1. ScInNb$_{2}$S$_{4}$Se$_{4}$, freestanding sheet, in-plane ε$_{xx}$ = ε$_{yy}$ = +4%: rVV10 energy relative to the unstrained structure 19.22 meV atom⁻¹, average in-plane stress (tensile positive) 1.873 N/m
2. W$_{3}$MoS$_{7}$Te, freestanding sheet, in-plane ε$_{xx}$ = ε$_{yy}$ = -1.2%: Stillinger-Weber (force field) energy relative to the unstrained structure 3.757 meV atom⁻¹, average in-plane stress (tensile positive) -1.770 N/m
3. TiNiGe (Pnma), at 3 GPa: DFT-PBE mean atomic volume 13.9 Å3/atom
4. Rb$_{3}$TaNb$_{2}$O$_{9}$ (#8): MACE-MPA-0+D3(BJ) (machine-learned potential) enthalpy of formation -2.65 eV/atom
5. PbTiO$_{3}$ (#127): DFT-PBE enthalpy of formation -2.30 eV/atom [lab value: PbTiO3 (P4mm): formation enthalpy = -1195 kJ/mol (298 K)]
6. RuIr2NbO8 (Cmm2): DFT-r2SCAN (remark: doubtful: it includes the strain energy of another functional's geometry) enthalpy of formation -1.50 eV/atom
7. α-Ti (#194): DFT-r2SCAN mean atomic volume 17.3 Å3/atom [lab value: volume = 17.64 Å³/atom (diffraction)]
8. MgHgZn$_{2}$S$_{4}$ (#156): DFT-PBE c$_{13}$ 39.43 GPa, c$_{33}$ 114.0 GPa, c$_{44}$ 18.54 GPa, polycrystalline Poisson's ratio ν (Hill average) 0.333, longitudinal sound velocity v$_{l}$ (polycrystalline) 4.491 km s⁻¹, transverse wave speed c$_{T}$ in a polycrystalline solid 2.248 km s⁻¹
9. Ni (#229): DFT-PBEsol net magnetic moment μ 0.55 μB per atom [lab value: Ni (bcc, Im-3m): saturation moment per atom = 0.52 μB (film under 3.5 nm thick on GaAs(001))]
10. TiGeN$_{2}$O (#9): WC (remark: doubtful) electron band mass 2.17 mₑ
11. InAlPSb (#160), under biaxial strain of -2% in the (0001) plane: DFT-HSE06 computed direct gap E$_{g}$,dir 0.804 eV
12. MgCd$_{3}$S$_{4}$ (#160): DFT-PBE computed band gap 1.62 eV
13. HfZrO$_{4}$ (#88), under biaxial strain of +3% in the (001) plane: DFT-PBEsol computed band gap 3.61 eV
14. NaLiS$_{2}$ (#194), uniaxial strain ε = -1.6% along [1-100]: DFT-PBE orientationally averaged effective hole mass (harmonic average) 0.708 mₑ
15. In$_{2}$AlSb$_{3}$ (#156): DFT (LDA) c$_{33}$ 93.62 GPa, c$_{44}$ 22.49 GPa, polycrystalline Poisson's ratio ν (Hill average) 0.280, Vickers hardness H$_{V}$ from an empirical formula 3.834 GPa, longitudinal sound velocity v$_{l}$ (polycrystalline) 3.922 km s⁻¹, transverse wave speed c$_{T}$ in a polycrystalline solid 2.169 km s⁻¹
16. TiPtNi$_{2}$Si$_{4}$ (#6): LDA (VWN) computed band gap 0.00 eV